## scandium oxyfluoride [Imma, orthorhombic]
r2SCAN meta-GGA results
formation energy from the elements: -3.94 eV per atom

## Ca1 Ga4 [I4/mmm, tetragonal]
r2SCAN, for the best-conducting or the mean polarisation results
lowest plasmon energy for the most conductive or the average polarisation: 13.44 eV

## Zr3Cu4Ge2 [P-62m]
PBEsol, fully quasi-harmonic results
direction-averaged CLTE (PBEsol, full QHA, T = 300 K): 11.0 10⁻⁶/K

## Li3Zn [P-3m1], wavelength: 300, thickness: 10
r2SCAN, from the optical spectrum results
ħω_p (Drude): 7.20 eV

## F4 O12 Te7 [P1, triclinic]
r2SCAN+rVV10 results
lowest zone-centre optical mode frequency: 33 cm^-1
wavenumber of the highest vibrational mode at the Brillouin zone center with TO–LO splitting: 843 cm^-1
smallest eigenvalue of the total (electronic + ionic) static dielectric tensor: 9.86

## sodium arsenide [P6_3/mmc, hexagonal]
r2SCAN+rVV10 results
theoretical density: 2.45 g cm⁻³
E_hull (compound itself excluded from the hull): -240 meV per atom
cohesive energy: 2.16 eV per atom
expt.: density = 2.37 g/cm³ (Na3As type, X-ray density)

## rock-salt ytterbium arsenide
PBEsol, Reuss's bound at 300 K results
PBEsol Reuss bulk modulus K_R at 300 K: 61.6 GPa
expt.: bulk modulus = 85 GPa (295 K, synchrotron powder X-ray diffraction under pressure)

## cubic Na3PSe4 [I-43m]
r2SCAN+rVV10 results
theoretical density: 3.64 g cm⁻³
E_hull (compound itself excluded from the hull): -24 meV per atom
cohesive energy: 3.12 eV per atom

## Ni2AlGe2 [P-3m1]
r2SCAN meta-GGA results
magnetic moment: 0.00 μB per atom

## Cs1 Cu3 S2 [P-3m1, trigonal]
r2SCAN+rVV10 results
theoretical density: 4.09 g cm⁻³
E_hull (compound itself excluded from the hull): 15 meV per atom
cohesive energy: 3.81 eV per atom

## B1 K1 O3 Sn1 [P-3m1, trigonal]
r2SCAN meta-GGA results
formation energy from the elements: -2.10 eV per atom

## Al2 Ga1 Ru2 [I4mm, tetragonal]
r2SCAN meta-GGA results
volume per atom: 13.6 A^3/atom